Computed values

GGA-PBEsol gives the (001) surface plane of cubic TiC (4.3 Å film) a work function of 3.94 eV. In experiments on the (001) surface of TiC (Fm-3m), the work function is 3.8 eV ((001) face, experiment quoted from Oshima et al.).

GGA-PBEsol gives the (0001) surface plane of alpha-Co (space group P6$_3$/mmc) (7.9 Å film) a work function of 5.09 eV. Experimentally, it has a work function of 5.1 eV (hcp, (0001) face, 300 K, photoemission).

PBE+D3(BJ) predicts that a two-dimensional structure of MoSSe (space group P6$_3$mc) (4 layers) (remark: doubtful) has a work function of 5.78 eV.

GGA-PBE gives the (100) surface plane of Au$_3$In (space group Pmmn) (9.4 Å film) a work function of 4.79 eV.

GGA-PBE predicts that a neutral Se-on-S antisite ($\mathrm{Se_{S}}$) in a sheet of TaNbS$_2$Se$_2$ (36-atom cell) has a work function of 4.94 eV.

GGA-PBEsol gives a thin (001)-oriented layer of NiH (about 11 Å thick) a work function of 4.93 eV.

optB88-vdW predicts that the (100) surface of C54 TiGe2 (space group Fddd) (6.3 Å film) has a work function of 4.23 eV.

GGA-PBE predicts that the (010) surface plane of ordered Hf$_{0.5}$Zr$_{0.5}$N (space group C2/m) (4.8 Å film) has a work function of 3.71 eV.

DFT-LDA gives the (111) surface plane of Co$_3$Fe (space group Pm$\bar{3}$m) (6.0 Å film) a work function of 4.27 eV.

r²SCAN gives a two-dimensional structure of TiMoTe$_4$ (remark: doubtful) a work function of 5.13 eV.

DFT-LDA gives the (001) surface plane of Ni$_3$Al$_4$ (space group C2/m) (13.6 Å film) a work function of 4.60 eV.

rev-vdW-DF2 gives a two-dimensional structure of Hf$_3$SSe$_3$Te$_2$ (space group Cm) (2 layers) a work function of 5.07 eV.

GGA-PBEsol gives the (001) surface plane of In (space group Cmce) (10.1 Å film) a work function of 3.93 eV. In the lab, In (I4/mmm) shows a work function of 4.2 eV (clean surface in vacuum).

PBE+D3(BJ) gives a two-dimensional structure of NbMoSe$_4$ (space group Cm) (1 layer) a work function of 5.45 eV.

DFT-LDA gives a thin (110)-oriented layer of NaBi (about 12 Å thick ({100} on the underlying cubic axes), with Li for the outermost Na) a work function of 4.16 eV.

DFT-LDA predicts that a two-dimensional structure of InGa$_2$Sb$_3$Te$_9$ (remark: doubtful) has a work function of 5.10 eV.